Compound & Symmetry & Case & Functional & Remark & Result & experiment \\
\hline
rutile TiO2 & P42/mnm & - & MS2 & doubtful: it includes the strain energy of another functional's geometry & energy of formation -3.1 eV/atom & formation enthalpy -945 kJ/mol (rutile, 298.15 K) \\
ordered MoS1.5Te0.5 & - & two-dimensional (2D) nanosheet & RPBE & doubtful & electron affinity 3.6 eV & - \\
AgMo & Cmmm, No. 65 & +1% uniaxial deformation along [001] & GGA-PBE & - & volume 17 Å³/atom & - \\
Al5Li3 & P2/m, No. 10 & - & GGA-PBEsol & doubtful & density of states within about 0.2 eV of the Fermi level 0.382 states/eV per atom & - \\
YCsO2 & P6_3/mmc, No. 194 & - & GGA-PBEsol & - & energy of formation -2.8 eV/atom & - \\
CdMnB4H16 & Cmm2, No. 35 & - & PET-OMat-S (machine-learned potential) & - & energy of formation 0.0 eV/atom & - \\
half-Heusler MgNiBi & F-43m & at 2 GPa & GGA-PBE & - & lattice constant a 6.217 Å; density 8.072 g/cm³; mean distance to the nearest neighbour 2.692 Å; shortest distance from Bi to its first shell of neighbours 2.692 Å; longest distance from Bi to its first shell of neighbours 2.692 Å; change in volume -2.834 % & MgNiBi (C1, F-43m) at ambient pressure: a = 6.15 Å \\
PtB2CrO6 & R-3, No. 148 & - & PBE+U & - & largest spin moment on one atom 3.050 μB & - \\
alpha-PbCsI3 & Pm-3m, No. 221 & pressurized to 1 GPa & GGA-PBEsol & - & volume 47 Å³/atom & PbCsI3 (Pnma) at ambient pressure: volume 44.51 Å³/atom (295 K, diffraction) \\
Sn2CoMgH6 & Amm2, No. 38 & - & GGA-PBE & - & density of states within about 0.2 eV of the Fermi level 0.226 states/eV per atom & - \\
CdTeMoO6 & P-42_1m, No. 113 & -4.5% biaxial strain parallel to (001), zero out-of-plane strain & HSE06@PBE & - & computed band gap 4.2 eV & unstrained CdTeMoO6 (tetragonal, P-421m): band gap 3.59 eV \\
Al6Cu2Rh & C2/m, No. 12 & - & r²SCAN & - & volume 16 Å³/atom & - \\